Simulation summary

## AlInO3 (#155), in the GaAlO3 lattice
PBEsol results
mean nearest-neighbor separation: 1.874 Å
mean In-site bond distance (CN = 6): 2.079 Å

## BrGe2IP2Sn2, sheet, biaxially strained in plane by +1.5%
PBEsol results
theoretical bandgap energy: 0.98 eV

## BaCaHfO6Zr (#216)
PBEsol results
theoretical bandgap energy: 3.39 eV

## pre-perovskite O3PbTi
optB88-vdW results
mean atomic volume: 15.1 Å^3/atom
experimental value: volume = 14.65 Å³/atom (293 K, diffraction)

## GaN3ScY (#156), +1% uniaxial deformation along [11-20]
HSE06 results
theoretical bandgap energy: 1.83 eV

## BIn5N6 (#25)
GFN1-xTB (tight binding) results
mean atomic volume: 15.2 Å^3/atom

## Pb2OF5 (C2/m)
PBE results
remark: doubtful: it includes the strain energy of another functional's geometry
formation enthalpy: -1.83 eV per atom

## Co6Pd (#12), -2% isotropic strain within the (100) plane
PBE results
magnetic moment: 1.46 μB per atom

## AsNb (#109), +2.4% uniaxial deformation along [001]
PBEsol results
cell parameter a: 3.416 Å
lattice constant c: 11.87 Å
ρ: 8.049 g/cm³
mean nearest-neighbor separation: 2.610 Å
minimum distance from As to its nearest neighbors: 2.610 Å
maximum first-shell bond length around arsenic: 2.615 Å
experimental value: unstrained AsNb (I41md): a = 3.453, c = 11.672 Å; unstrained AsNb (tetragonal, I41md): density = 7.93 g/cm³

## Ag3As2Ca3P (#174)
PBEsol results
formation enthalpy: -0.81 eV per atom

## Al3NiRu3 (#8)
PBEsol results
formation enthalpy: -0.43 eV per atom

## AlBi2O6Ti (#148), +2.4% isotropic strain within the (0001) plane
PET-OMat-S (machine-learned potential) results
mean atomic volume: 12.3 Å^3/atom

## MgZn2O3 (P3m1), P3m1 order with 17% unlike pairs
HSE06 results
remark: doubtful: it includes the strain energy of another functional's geometry
total energy minus that of the P3m1 configuration in which 33% of pairs are unlike: 2.274 meV/atom

## AgLiNbO6Sb (#146)
PBE results
ρ: 6.038 g/cm³
mean nearest-neighbor separation: 2.028 Å
cell parameter a: 5.401 Å
lattice constant c: 13.89 Å
mean Ag-site bond distance (CN = 3): 2.305 Å

## Ti12Cd2TlSn (P-6m2), on the lattice of Ti12In2TlSn
r2SCAN results
D(E) averaged from about 0.4 eV below to about 0.4 eV above E_F: 1.147 states/eV per atom

## CrB-type YbSi (Cmcm)
PBEsol results
average electron speed at the Fermi level: 0.737 10⁵ m/s

## GaAl2Sb2As (Imm2)
r2SCAN results
mean atomic volume: 27.0 Å^3/atom

## CeLaNiO4 (#107)
PBE results
remark: doubtful
mean atomic volume: 13.2 Å^3/atom

## ordered GaTe0.5Se0.5 (#164)
PBE+D3(BJ) results
mean atomic volume: 27.2 Å^3/atom

## ordered Sn0.25Si0.75 (#156)
LDA results
mean atomic volume: 22.8 Å^3/atom

## ordered Sn0.125Si0.375Ge0.5 (#38), -1.2% isotropic strain within the (010) plane
HSE06 results
theoretical bandgap energy: 0.34 eV

## NiPdSi2 (#4)
AM05 results
theoretical bandgap energy: 0.00 eV

## Mg2SnSiO6 (R3)
PBE results
ε(0): 11.2

## HfN3Nb2 (#10)
PET-OMat-S (machine-learned potential) results
formation enthalpy: -1.23 eV per atom

## Ag2InGaTe4 (Ama2), +1% biaxial strain in the (001) plane
PBE results
maximum first-shell bond length around tellurium: 3.000 Å
ε_⊥ (normal to the (001) plane): -1.356 %

## Mo2S4Se2W (#8), -1.5% uniaxial deformation along [010]
PBE+D3(BJ) results
remark: doubtful
CBM effective mass: 0.55 mₑ

## GeSc2Se2Te2 (#44)
WC results
theoretical bandgap energy: 0.26 eV

## BiO6Pb2Ta (#38), -2.25% isotropic strain within the (001) plane
HSE06@PBE results
theoretical minimum direct band gap: 2.475 eV

## As2BiMg3P (#187), at p = 0.5 GPa
r2SCAN results
wavenumber of the lowest-lying optical phonon at the Brillouin zone centre (negative if imaginary): 19.27 cm-1

## F4IP (#129)
LDA results
CBM effective mass: 0.48 mₑ

## Heusler MnPd2Ge (Fm-3m)
PBEsol results
ρ: 9.863 g/cm³
mean nearest-neighbor separation: 2.650 Å
cell parameter a: 6.120 Å
mean Pd-site bond distance (CN = 8): 2.650 Å
experimental value: a = 6.182 Å (L2_1, partially disordered)

## NbCl5 (I4/m)
PBE+D3(BJ) results
formation enthalpy: -1.28 eV per atom
experimental value: NbCl5 (monoclinic, C2/m): formation enthalpy = -797.5 kJ/mol (298 K)